Computed values

We ran DFT-PBE on a germanium-on-silicon substitution in fluorite-type CoSi2 (space group Fm-3m) (substituted fraction x = 1/16) and found that its lattice parameter along the a axis is 5.377 Å, its mean distance between the dopant and its 4 nearest neighbours is 2.359 Å and its volumetric strain based on volume per atom is 0.990 %.
We ran DFT-PBE on a gold-on-silver substitution in Cu2AgAl (space group P2/m) (Au doping level: 12.5%) and found that its lattice parameter along the a axis is 4.498 Å, its b-axis lattice constant is 2.899 Å, its lattice parameter c is 4.525 Å, its mean distance between the dopant and its 12 nearest neighbours is 2.729 Å and its volumetric strain based on volume per atom is -0.080 %.
We ran DFT-PBEsol on a gold-on-copper substitution in L11 CuNi (Au doping level: 6.25%) and found that its lattice parameter along the a axis is 2.488 Å, its lattice parameter c is 12.29 Å, its mean distance between the dopant and its 12 nearest neighbours is 2.550 Å and its volumetric strain based on volume per atom is 1.851 %.
When B2 CsBr is calculated with DFT-PBEsol, the lattice parameter along the a axis is 4.247 Å. Experiment gives it a = 4.289 Å (CsCl type).
When a (001)-oriented film of NbC (≈11-Å-thick layer) is calculated with DFT-PBE, the lattice parameter along the a axis is 3.165 Å, the ⟨d_NN⟩ is 2.185 Å and the vertical distance between the top and bottom atoms is 9.069 Å.
We ran DFT-PBE on NbTaTiC3 (space group P3m1) and found that its lattice parameter along the a axis is 3.139 Å and its lattice parameter c is 7.668 Å.
We ran DFT (r2SCAN) on a germanium-on-nitrogen substitution in zinc blende AlN (substituted fraction x = 1/16) and found that its lattice parameter along the a axis is 4.449 Å, its mean distance between the dopant and its 4 nearest neighbours is 2.261 Å and its volumetric strain based on volume per atom is 5.729 %.
We ran PBE+D3(BJ) on Se substituting for S in 2H-TaS2 (space group P63/mmc) (1 in 16) and found that its lattice parameter along the a axis is 3.309 Å, its lattice parameter c is 12.09 Å, its mean distance between the dopant and its 3 nearest neighbours is 2.605 Å and its volumetric strain based on volume per atom is 1.013 %.
When FeOCl (space group P2/c) is calculated with rev-vdW-DF2, the lattice parameter along the a axis is 3.351 Å, the b-axis lattice constant is 7.798 Å and the lattice parameter c is 4.912 Å.
When O3-NaCoO2 (space group R-3m) is calculated with DFT-PBE, the lattice parameter along the a axis is 2.928 Å, the lattice parameter c is 15.60 Å, the ρ_calc is 4.900 g cm⁻³, the ⟨d_NN⟩ is 2.050 Å and the min. internuclear distance is 1.953 Å. In experiments on it, a = 2.88, c = 15.58 Å (rhombohedral, ABCABC oxygen packing, powder).
We ran DFT-PBEsol on a nitrogen-on-oxygen substitution (site 6 of 6) in ordered W0.75Mo0.25O3 (space group P4) (N doping level: 8.33%) and found that its lattice parameter along the a axis is 5.280 Å, its lattice parameter c is 7.896 Å, its mean dopant–nearest-neighbour distance is 1.810 Å and its volumetric strain based on volume per atom is 1.748 %.
When stishovite (SiO2) (space group P4_2/mnm) is calculated with DFT-PBEsol, the lattice parameter along the a axis is 4.194 Å, the lattice parameter c is 2.683 Å, the ρ_calc is 4.228 g cm⁻³, the ⟨d_NN⟩ is 1.768 Å and the mean bond length at the Si site for 6-fold coordination is 1.783 Å. In experiments on it, a = 4.18, c = 2.668 Å (stishovite) and the density is 4.3 g/cm³ (stishovite).
When Z phase (CrNbN) is calculated with DFT-PBEsol, the lattice parameter along the a axis is 2.995 Å, the lattice parameter c is 7.269 Å, the ρ_calc is 8.093 g cm⁻³, the ⟨d_NN⟩ is 2.045 Å and the min. internuclear distance is 2.001 Å. When CrNbN (P4/nmm) is measured, a = 3.037, c = 7.391 Å (diffraction).
When a gold-on-zinc substitution in ZnCdMg2O4 (space group P4mm) (substituted fraction x = 1/4) is calculated with DFT-PBE, the lattice parameter along the a axis is 3.125 Å, the lattice parameter c is 9.354 Å, the mean distance between the dopant and its 5 nearest neighbours is 2.355 Å and the volumetric strain based on volume per atom is 3.471 %.
When TaScO4 (space group Cmmm) is calculated with DFT-PBE, the lattice parameter along the a axis is 6.699 Å, the b-axis lattice constant is 6.921 Å and the lattice parameter c is 3.132 Å.
We ran PBE+D3(BJ) on a bromine-on-sulfur substitution (site 2 of 6) in Mo3TaS6Se2 (space group Pm) (substituted fraction x = 1/12) and found that its lattice parameter along the a axis is 5.587 Å, its b-axis lattice constant is 3.223 Å, its lattice parameter c is 12.33 Å, its mean distance between the dopant and its 3 nearest neighbours is 2.605 Å and its volumetric strain based on volume per atom is 1.477 %.